DFT results

According to PBEsol, GdY<sub>5</sub> in #38 has a magnetic moment per atom of 1.3 Bohr magnetons per atom.
At the rev-vdW-DF2 level, MnBi2P2I2 in R-3m shows a magnetic moment per atom of 0.7 Bohr magnetons per atom.
According to PBEsol, TiNbO4 in I-4m2 has a magnetic moment per atom of 0.1 Bohr magnetons per atom.
At the PBE level, TiIn in #187 shows a magnetic moment per atom of 0.2 Bohr magnetons per atom.
According to PW91, the (101) surface of CsFe2As2 in I4/mmm (3.6 Å film) has a magnetic moment per atom of 0.9 Bohr magnetons per atom.
At the LDA level, a (010)-oriented surface of PdPt<sub>2</sub>Co<sub>3</sub>O<sub>6</sub> in #12 (8.4 Å film) shows a magnetic moment per atom of 0.1 Bohr magnetons per atom.
At the LDA level, Fe<sub>5</sub>Ni in #65 shows a magnetic moment per atom of 2.3 Bohr magnetons per atom.
According to PBE, a (110)-oriented surface of Fe<sub>2</sub>NiNO in #107 (4.0 Å film) has a magnetic moment per atom of 1.2 Bohr magnetons per atom.
At the r2SCAN level, FeCo<sub>2</sub>Pt in #12 shows a magnetic moment per atom of 1.7 Bohr magnetons per atom.
At the PBEsol level, MnCoS<sub>2</sub> in #166 shows a magnetic moment per atom of 1.4 Bohr magnetons per atom.
According to PBEsol, a two-dimensional crystal of VNbS<sub>4</sub> has a magnetic moment per atom of 0.2 Bohr magnetons per atom.
According to PBEsol, Ti2CrN3 in Immm has a magnetic moment per atom of 0.3 Bohr magnetons per atom.
At the r2SCAN level, a (101)-oriented surface of CaCo<sub>2</sub>As<sub>2</sub> in #139 (11.0 Å film) shows a magnetic moment per atom of 0.3 Bohr magnetons per atom.
According to PBE+D3(BJ), a two-dimensional crystal of VCl<sub>3</sub> in #148 (2 layers) has a magnetic moment per atom of 0.5 Bohr magnetons per atom.
At the HSE06 level, Na<sub>4</sub>Li<sub>2</sub>MnCl<sub>8</sub> in #139 shows a magnetic moment per atom of 0.3 Bohr magnetons per atom.
At the revPBE level, a (100)-oriented surface of NiCu in #12 (8.1 Å film) shows a magnetic moment per atom of 0.2 Bohr magnetons per atom.
At the PBEsol level, a (110)-oriented surface of TiCo in #221 (6.2 Å film) (remark: doubtful) shows a magnetic moment per atom of 0.0 Bohr magnetons per atom.
At the PBEsol level, MnFe<sub>4</sub>B<sub>2</sub>Si in #140 shows a magnetic moment per atom of 1.0 Bohr magnetons per atom. In experiments on MnFe4B2Si (alloy, tetragonal Cr5B3 type, I4/mcm), the saturation moment per atom is 1.065 μB (5 K, SQUID magnetometry).
According to PBE, Mn<sub>3</sub>Sn in #194 has a magnetic moment per atom of 1.3 Bohr magnetons per atom.
According to PBE, HfVO4 in P21/m has a magnetic moment per atom of 0.2 Bohr magnetons per atom.
At the PBE level, a (11-20)-oriented surface of NiFe in #166 (6.2 Å film) shows a magnetic moment per atom of 1.7 Bohr magnetons per atom.
At the PBE+U level, Ga<sub>3</sub>FeO<sub>6</sub> in #146 shows a magnetic moment per atom of 0.5 Bohr magnetons per atom.
At the LDA level, K<sub>2</sub>MgCrF<sub>6</sub> in #139 shows a magnetic moment per atom of 0.4 Bohr magnetons per atom.
According to r2SCAN+rVV10, a two-dimensional crystal of ReAg<sub>2</sub>Cl<sub>6</sub> in #148 (1 layer) has a magnetic moment per atom of 0.3 Bohr magnetons per atom.